Crystal & Symmetry & Case & Functional & Calculated smallest direct gap [eV] & measured \\
\hline
double perovskite Sr2YTaO6 & - & - & DFT-PBEsol & 3.945 & band gap 4.7 eV (powder, diffuse reflectance) \\
MgGa2Te4 & R-3m, #166 & - & HSE06+D3 & 0.689 & - \\
NaP & - & slab model of the (001) surface, t ≈ 10 Å, outermost Na atoms replaced with Li & HSEsol & 2.058 & - \\
TlCdSbCl6(11-20) surface & P312, #149 & 3.4 Å slab & DFT-HSE06 & 3.238 & - \\
TlPbBr3 & Cmcm, #63 & - & HISS+SOC & 3.084 & - \\
Cu2HfS3(010) surface & P21/m, #11 & 3.6 Å slab & DFT-HSE06 & 2.248 & - \\
KGaPo2 & I4/mcm, #140 & - & DFT-r2SCAN & 0.823 & - \\
YAgS2 & P3m1 & (11-20) surface, 4.0 Å film & HISS & 3.891 & - \\